HSE06 gives CaAu2O4 (space group No. 88) a calculated direct gap Eg^dir of 3.45 eV, a theoretical density of 9.07 g/cm³ and an energy relative to competing phases of -156 meV/atom.
an estimate of Ce³⁺'s light (PBEsol ΔSCF and a learned potential's force constants, scaled to measurement) predicts that perovskite gadolinium scandate has an estimated Ce³⁺ 5d→4f emission energy of 3.08 eV.
r²SCAN predicts that AuInSe2 (space group No. 122) has an atomic volume of 27.6 Å^3/atom.
HSE06 gives Ag2CdGeS4 (space group No. 82) a calculated energy gap of 1.97 eV. As measured, Ag2CdGeS4 (Pna21) has a band gap of 2.32 eV (UV/vis/NIR diffuse reflectance).
r²SCAN predicts that the (001) face of Dy2Rh2In (space group No. 71) (remark: on (001), C next to Dy, H to Dy and Rh) has a dissociative adsorption barrier of gas-phase CH4 (r2SCAN) of 0.917 eV, an activation barrier Ea for CH4(ads) dissociation calculated with the r2SCAN functional of 1.08 eV, a transition-state energy ETS for dissociative adsorption of CH4 (r²SCAN) of 0.92 eV and a r2SCAN final-state (FS) energy of CH4 split into neighbouring adsorbates of -0.01 eV.
r²SCAN predicts that interstitial N in Ti2GeSi3 (space group C2221) has an interstitial nitrogen binding energy of -0.32 eV, a relaxation volume Ω_rel of an interstitial nitrogen atom of 8.3 Å³ and a change in total cell magnetisation on addition of one nitrogen atom of 0.00 Bohr magnetons.
r²SCAN gives PdPt8 (space group No. 139) an equilibrium crystal shape (ECS) elongation of 1, an equilibrium crystal shape (ECS) flatness of 1.02, a surface area fraction of the dominant form on the equilibrium crystal shape of 50 %, a ⟨γ⟩_Wulff of 1.78 J m-2, an E_form (5 nm NP) of 0.208 eV/atom and an ECS sphericity of 0.94.
a hydrogen-like model (on r2SCAN's band mass) gives Nb on Sn's site in In2SnO5 (space group Pnma) (remark: a hydrogen-like estimate) a HSE06 donor charge transition level below the conduction band minimum of 0.01 eV and a deepest defect transition level measured from the nearer of the VBM and CBM (HSE06) of 0.01 eV.
the study of a defect (r2SCAN+rVV10, against HSE06's band edges) gives interstitial H in Ag2HgGeTe2Se2 (space group C2) a defect formation energy at mid-gap under the most favorable growth conditions of 1.20 eV.
r²SCAN predicts that BaPt2O6 (space group No. 162) has a ⟨γ⟩_Wulff of 0.90 J m-2, an equilibrium crystal shape (ECS) flatness of 1.385, an equilibrium crystal shape (ECS) elongation of 1, an ECS sphericity of 0.92 and an E_form (5 nm NP) of -1.038 eV/atom.
r²SCAN gives Si at an interstitial site (Si_i) in Hf3Zn3N (space group No. 227) a relaxation volume Ω_rel of an interstitial silicon atom of 21.6 Å³ and a change in total cell magnetisation on addition of one silicon atom of 0.00 Bohr magnetons.
r²SCAN gives NbIr (space group No. 51) a theoretical density of 14.92 g/cm³, an energy relative to competing phases of 8 meV/atom, a cohesion energy of 7.36 eV/atom and an electronic density of states at the Fermi level N(EF) of 0.77 per eV per atom. In experiments on NbIr (L1_0, P4/mmm), the density is 15.2 g/cm³.
HSE06 gives CuCd2GaSe4 (space group No. 121) a calculated energy gap of 1.36 eV.
r2SCAN+rVV10 predicts that YCuIn2 (space group I4/mmm) has an atomic volume of 21.0 Å^3/atom.
r²SCAN predicts that Ti3GeN2 (space group P63/mmc) has a theoretical density of 5.83 g/cm³, an energy relative to competing phases of 22 meV/atom, a cohesion energy of 6.08 eV/atom and an electronic density of states at the Fermi level N(EF) of 0.42 per eV per atom.
RPA on RPBE's orbitals, for r2SCAN's lowest face predicts that B2 LuZn has a surface formation energy calculated within the random-phase approximation (RPA) of 1.36 J m-2.
r2SCAN, against HSE06's band edges predicts that interstitial Cu in InB3O6 (space group C2) has an EC − ED of 1.54 eV and an ionization energy of the deepest defect level, measured from the nearer band edge of 1.68 eV.
r2SCAN+rVV10 predicts that SrSc2Te4 (space group No. 62) has a K0 of 49 GPa.
r2SCAN+rVV10 predicts that La4YTe7 (space group C2/m) has a formation energy of -1.81 eV/atom.
r²SCAN predicts that a neutral Al vacancy in Nb12Al3C8 (space group P63/mcm) has a M_tot(with vacancy) − M_tot(pristine) of 0.00 Bohr magnetons.
HSE06 predicts that TbInGe2O7 (space group No. 5) (remark: 4f levels left out) has a calculated energy gap of 4.71 eV.
r2SCAN+rVV10 gives the (100) face of ZrNbN2 (space group No. 123) a workfunction of 2.54 eV.
r²SCAN predicts that Hf15CdGe16 (space group Cm) has a shear modulus of elasticity of 56 GPa and a Young modulus of 148 GPa.
r²SCAN predicts that Sr2(PO4)I (space group No. 14) has a calculated energy gap of 4.95 eV.
an estimate of Ce³⁺'s light (r2SCAN+U ΔSCF and a learned potential's force constants) gives Na2Ca2(CO3)3 (space group Amm2) a predicted Stokes shift ΔS of the Ce³⁺ activator of 0.31 eV and an estimated PL linewidth of each Ce(III) doublet component at room temperature of 232 meV.
r2SCANh predicts that AgHg8Zn7O16 (space group No. 2) has a calculated energy gap of 1.48 eV.
band alignment in G0W0 (on r2SCAN's bands) gives the (112) face of Ag2BeSiS4 (space group No. 82) (remark: from the mean of two faces 0.5 eV apart; a learned potential puts a cut that couldn't be used 0.10 J/m² lower) an ionization energy (G0W0) of 7.23 eV and an E_vac − E_CBM (G_0W_0) of 3.62 eV.
HSEsol gives Mg2SeS (space group P-4m2) a calculated direct gap Eg^dir of 3.74 eV, a calculated electronic band gap Eg with SOC included of 3.63 eV, a theoretical density of 2.75 g/cm³ and an energy relative to competing phases of 55 meV/atom.
r²SCAN predicts that the (112) surface of LaNiAsH (space group P4/nmm) (no spin) has a workfunction of 3.19 eV.
r²SCAN gives Hf8BC7 (space group Fm-3m) (no spin) an atomic volume of 12.7 Å^3/atom.
r²SCAN gives the (31-1) surface of Mn2Ge3O8 (space group C2/m) a surface formation energy of 0.93 J m-2.
r²SCAN predicts that Sc5Si2Te2 (space group Cmce) has a magnitude of the spin polarization at the Fermi level of 7 %.